crystal  symmetry  theory  volume per atom [Å3/atom]  observed
ZrSiO4 (zirconium silicate)  I41/amd  MACE-MPA-0 (machine-learned potential)  11.4  volume = 10.99 Å³/atom (diffraction)
ordered Zr0.75Ti0.25C  Pm-3m  PBEsol  12.1  -